Calculated properties

When Rb2PdO2 (space group Immm) is calculated with DFT-r2SCAN, the volume is 18 Å³/atom.

When NiAgCu5 (space group R3m) is calculated with EAM (force field), the volume is 13 Å³/atom.

We ran PET-OMat-S (machine-learned potential) on chromium mononitride (CrN) (space group I4/mmm) (biaxial ε_∥ = +2%, (110) plane) and found that its volume is 9 Å³/atom. Measurements on unstrained CrN (Fm-3m) find a volume of 8.92 Å³/atom (diffraction).

We ran TM on Ta3Ag2 (space group I4/mmm) and found that its volume is 17 Å³/atom.

We ran PET-OMAD-S (machine-learned potential) on Ti5Ir (space group Cmmm) and found that its volume is 15 Å³/atom.

When Ba3CaSe4 (space group P4/mmm) is calculated with DFT-HSE06, the volume is 34 Å³/atom.

We ran DFT-HSE06 on TiNiAl6 (space group C2) (-1.6% uniaxial strain along [100]) and found that its volume is 15 Å³/atom.

We ran optB88-vdW on Pb2SnSiSb4 (space group I-4) and found that its volume is 30 Å³/atom.

When ramsdellite titania (uniaxially strained by +1.2% along [001]) is calculated with DFT-r2SCAN, the volume is 11 Å³/atom. In experiments on unstrained TiO2 (Pnma), the volume is 11.43 Å³/atom (diffraction).

When Al4CN2Se (space group I-42m) is calculated with DFT-PBEsol, the volume is 13 Å³/atom.

When KBiTi2O6 (space group R3) is calculated with DFT-HSE06, the volume is 12 Å³/atom.

We ran SevenNet-l3i5 (machine-learned potential) on Cs2NaIrCl6 (space group Fm-3m) and found that its volume is 29 Å³/atom.

We ran DFT-r2SCAN on Ge4SSe2Te (space group P2/m) (at 6 GPa) and found that its volume is 21 Å³/atom.

When C5H12O4 (space group I-4) is calculated with rVV10, the volume is 7 Å³/atom. As measured, it has a volume of 7.49 Å³/atom (15 K, diffraction).

We ran DFT-PBEsol on WVO4 (space group I41md) and found that its volume is 10 Å³/atom.

We ran DFT-r2SCAN on GeSi8C (space group R3m) and found that its volume is 18 Å³/atom.

We ran DFT-PBEsol on MnFe5GeGa (space group Amm2) (+1% uniaxial strain along [010]) and found that its volume is 11 Å³/atom.

When SbGaNAs (space group Pmm2) is calculated with DFT-PBEsol, the volume is 20 Å³/atom.

We ran r2SCAN+D3(BJ) on C12H14N4O2 (space group P21/c) (at 1.5 GPa) and found that its volume is 8 Å³/atom. Experimentally, C12H14N4O2 (P21/c) at ambient pressure has a volume of 9.33 Å³/atom (288 K, diffraction).

We ran MACE-MPA-0 (machine-learned potential) on C15 PuNi2 (space group Fd-3m) and found that its volume is 15 Å³/atom. Experiment gives it a volume of 15.29 Å³/atom (diffraction).

When CsRb2MnO4 (space group I-42m) (at 1 GPa) is calculated with rMS-RPBEl, the volume is 23 Å³/atom.

When Cd5HgS3Te3 (space group Cm) (biaxial ε_∥ = +0.8%, (001) plane) is calculated with DFT-HSE06, the volume is 30 Å³/atom.

When CdZn5Ga4 (space group R-3m) is calculated with DFT-r2SCAN, the volume is 17 Å³/atom.

When Sc2GeTe (space group P3m1) (ordering with P3m1 symmetry, 38% of pairs unlike) is calculated with DFT-r2SCAN, the volume is 24 Å³/atom.

We ran BEEF-vdW on La2NiSb (space group Pnma) and found that its volume is 28 Å³/atom.

When BeCd5S4Te2 (space group P3m1) is calculated with PBEsol+D3(BJ), the volume is 25 Å³/atom.

When GaAlBAs2P (space group P1) (ordering with P1 symmetry, 56% of pairs unlike) is calculated with DFT-PBEsol (remark: doubtful: it relaxed to a cell whose proportions differ from the given one's by over 8%), the volume is 19 Å³/atom.

We ran PET-OMat-S (machine-learned potential) on WMo6 (space group I4/mmm) and found that its volume is 16 Å³/atom.

When MgBeZn2Se4 (space group I-42m) is calculated with BEEF-vdW, the volume is 23 Å³/atom.

We ran DFT-PBEsol on Ba2TlPCl2 (space group P-6m2) (uniaxially strained by -2.25% along [1-100]) and found that its volume is 33 Å³/atom.

When WRu5Al4 (space group P4/mmm) is calculated with PET-OMat-S (machine-learned potential), the volume is 14 Å³/atom.

When C8H12O4 (space group P-1) (at 6 GPa) is calculated with rVV10, the volume is 7 Å³/atom. As measured, C8H12O4 (P-1) at ambient pressure has a volume of 8.54 Å³/atom (298 K, diffraction).